DFT results

Mo$_6$Ti (space group No. 12) was studied in DFT (r2SCAN), where its N(E) within ~0.2 eV of E$_F$ equals 0.575 states/eV per atom.

The (100) surface of Ni$_2$KSe$_2$ (space group No. 139) (5.8 Å thick layer) was studied in DFT (PBEsol), where its workfunction equals 3.80 eV.

Neutral Ga$_{In}$ in ordered In$_{0.5}$Ga$_{0.5}$P$_{0.5}$As$_{0.5}$ (space group No. 156) (36-atom simulation cell) was studied in hybrid DFT (HSE06), where its theoretical largest eigenvalue gap in the neighborhood of the Fermi level equals 1.031 eV and its theoretical occupied-unoccupied gap equals 1.031 eV.

Within DFT (PBEsol), a neutral Na vacancy (site 2 of 2) in Na2PS3 (space group C2/m) (36-atom cell) is found to have a theoretical largest eigenvalue gap in the neighborhood of the Fermi level of 2.808 eV and a theoretical occupied-unoccupied gap of 0.000 eV.

The (11$\bar{2}$0) surface of In$_4$Li$_5$ (space group No. 164) (9.4 Å thick layer) was studied in DFT (PBEsol), where its N(E) within ~0.2 eV of E$_F$ equals 0.334 states/eV per atom.

The (110) surface of CsCl-type ZnAu (11.2 Å thick layer) was studied in DFT (PBE), where its N(E) within ~0.2 eV of E$_F$ equals 0.262 states/eV per atom.

Within DFT (LDA), the (11$\bar{2}$0) surface of ordered Sc$_{0.5}$In$_{0.5}$N (space group No. 166) (4.9 Å thick layer) is found to have a workfunction of 4.07 eV.

ordered Sn$_{0.0625}$Si$_{0.4375}$Ge$_{0.5}$ (space group No. 216) was studied in DFT (PBE), where its hole eff. mass (directional harmonic avg.) equals 0.115 m_e.

A sheet of Al2TeSe was studied in LAK (remark: doubtful), where its valence band maximum below the vacuum level equals 5.79 eV.

SbSeI (space group Pnma) was studied in SevenNet-0+D3(BJ) (machine-learned potential), where its volume per atom equals 32.8 Å³/atom. When it is measured, the volume is 31.15 Å³/atom (diffraction).

The (11$\bar{2}$0) surface of ordered AlP$_{0.5}$As$_{0.5}$ (space group No. 160) (11.9 Å thick layer) was studied in DFT (PBE), where its valence band maximum below the vacuum level equals 5.48 eV.

Within DFT (PBEsol), the (110) surface of MoGeSi (space group I4mm) (9.2 Å film) is found to have a workfunction of 4.32 eV.

The (11$\bar{2}$0) surface of SnPbSSe (space group No. 160) (8.4 Å thick layer) was studied in HSE06@PBE, where its electron affinity equals 3.34 eV.

Within DFT (PBEsol), vacancy-ordered double perovskite cesium platinum iodide is found to have an enthalpy of formation of -1.04 eV per atom.

Within DFT (LDA), a 2D sheet of ordered ZrS$_{0.5}$SeTe$_{0.5}$ (space group No. 6) (thickness of 2 layers) (remark: doubtful) is found to have a workfunction of 5.34 eV.

Within DFT (LDA), Sb$_{Mg}$ in sodalite-type magnesium oxide (substituted fraction x = 1/12) is found to have a total magnetic moment per cell of 1 Bohr magnetons and a maximum local spin moment of 0.433 Bohr magnetons.

rhodium (Rh) was studied in DFT (r2SCAN), where its volume per atom equals 13.7 Å³/atom. Experimentally, it has a volume of 13.75 Å³/atom (diffraction).

The (001) surface of Ta$_3$GeSi$_5$ (space group No. 5) (19.9 Å thick layer) was studied in DFT (r2SCAN), where its workfunction equals 4.29 eV.

Within DFT (PBE), Ni$_4$PdIrZr$_2$Si$_8$ (space group No. 6) is found to have a N(E) within ~0.4 eV of E$_F$ of 0.346 states/eV per atom.

The (11$\bar{2}$0) surface of ordered In$_{0.5}$Al$_{0.5}$P$_{0.5}$As$_{0.5}$ (space group No. 160) (12.4 Å thick layer) was studied in DFT (PBEsol), where its valence band maximum below the vacuum level equals 5.14 eV.

Within DFT (r2SCAN), IrPt$_3$Si$_4$ (space group No. 8) is found to have a volume per atom of 14.8 Å³/atom.

Ga$_{Sn}$ in ordered Sn$_{0.125}$Si$_{0.375}$Ge$_{0.5}$ (space group No. 38) (1-in-4 doping, with -2% equibiaxial strain parallel to (001)) was studied in GFN1-xTB (tight binding), where its theoretical occupied-unoccupied gap equals 0.000 eV.

Within hybrid DFT (HSE06), ordered Sn$_{0.5}$Ge$_{0.5}$S$_2$ (space group No. 82) is found to have a theoretical band-gap energy of 3.14 eV.

Within DFT (PBE), the (10$\bar{1}$0) surface of NbGaC$_2$ (space group No. 186) (8.9 Å thick layer) is found to have a surface energy of 1.72 J m⁻².